Calculated properties

hcp Sn by PET-MAD-S 1.6 (machine-learned potential) => volume 27.1 Å^3/atom; vs lab value: Sn (I41/amd): volume 27.06 Å³/atom (298 K, diffraction)
Pd<sub>6</sub>NiAl<sub>2</sub> (Fmmm) by r²SCAN => volume 14.0 Å^3/atom
Y<sub>6</sub>C<sub>3</sub>BrCl<sub>5</sub> (Cm) by r²SCAN+D3(BJ) => volume 22.0 Å^3/atom
ordered In<sub>0.6</sub>Ga<sub>0.4</sub>As<sub>0.8</sub>Sb<sub>0.2</sub> (Cm) by r²SCAN => volume 27.5 Å^3/atom